First-principles data

ZnSiN2 [P3m1] (+3.6% biaxial strain in the (0001) plane) was studied in PET-OMAD-S (machine-learned potential), where its volume equals 11.1 Å3/atom.
InGaNAs [R3m] was studied in DFT-PBEsol, where its volume equals 18.8 Å3/atom.
α-elemental tin was studied in WC, where its volume equals 34.8 Å3/atom. As measured, it has a volume of 34.19 Å³/atom (diffraction).
Within PET-MAD-S 1.6 (machine-learned potential), PtPd2Cd [C2/m] (+1.5% biaxial strain parallel to (100)) is found to have a volume of 16.3 Å3/atom.
AlB2-type niobium diboride was studied in WC, where its volume equals 9.1 Å3/atom.
Cu2InScO4 [P-3m1] was studied in rSCAN, where its volume equals 13.2 Å3/atom.
Li2CoMnO4 [P2/c] was studied in PBE+U, where its volume equals 9.1 Å3/atom.
δ′-NbN [P63/mmc] (+1.6% uniaxial strain along [1-100]) was studied in MACE-MPA-0 (machine-learned potential), where its volume equals 11.0 Å3/atom. Measurements on unstrained NbN (P63/mmc) find a volume of 10.55 Å³/atom (diffraction).
Within SevenNet-l3i5 (machine-learned potential), PdNiGe2 [P21/m] (+1.5% biaxial strain parallel to (001)) is found to have a volume of 15.3 Å3/atom.
beta-silver bismuth diselenide (uniaxial strain ε = +1.2% along [11-20]) was studied in MACE-MPA-0 (machine-learned potential), where its volume equals 25.4 Å3/atom. In experiments on unstrained AgBiSe2 (R-3m), the volume is 24.77 Å³/atom (diffraction).
Pb2SnTiO6 [P4/mmm] was studied in DFT (LDA), where its volume equals 12.5 Å3/atom.
Within SevenNet-l3i5+D3(BJ) (machine-learned potential), titanium(IV) oxide [P3121] is found to have a volume of 17.0 Å3/atom. In the lab, TiO2 (P42/mnm) shows a volume of 10.40 Å³/atom (diffraction).
Within DFT-PBEsol, Zr5C2N3 [I4/mmm] is found to have a volume of 12.2 Å3/atom.
Within DFT-PBEsol, MoAl12 [Im-3] is found to have a volume of 16.5 Å3/atom.
Sn5SSe4 [R-3m] (-0.5% biaxial strain parallel to (0001)) was studied in PET-OMAD-S (machine-learned potential), where its volume equals 25.7 Å3/atom.
demicheleite-(Cl) (bismuth thiochloride) [Pnma] was studied in DFT (LDA), where its volume equals 23.6 Å3/atom. In the lab, BiSCl (Pnma) shows a volume of 25.79 Å³/atom (diffraction).
Fe2InO4 [R-3m] (+1.5% biaxial strain parallel to (0001)) was studied in DFT-PBEsol, where its volume equals 12.0 Å3/atom.
Within DFT (LDA), InAl4PN6 [P3m1] is found to have a volume of 11.1 Å3/atom.
Within DFT-PBE, Fe3Al3S4O4 [R3m] is found to have a volume of 13.4 Å3/atom.
InGa4Bi5 [R3m] was studied in PET-OMat-S (machine-learned potential), where its volume equals 35.2 Å3/atom.
Ba2ZrTiO6 [Pmm2] (at 3 GPa) was studied in DFT-PBE, where its volume equals 14.0 Å3/atom.
Within vdW-DF2, Si2GeO6 [C2] (-3% biaxial strain parallel to (001)) is found to have a volume of 12.6 Å3/atom.
Within SevenNet-l3i5 (machine-learned potential), TaNb3Se8 [P2/m] (+1% biaxial strain parallel to (100)) is found to have a volume of 22.7 Å3/atom.
PrFe4Co3O12 [Im-3] was studied in PBE+U, where its volume equals 10.5 Å3/atom.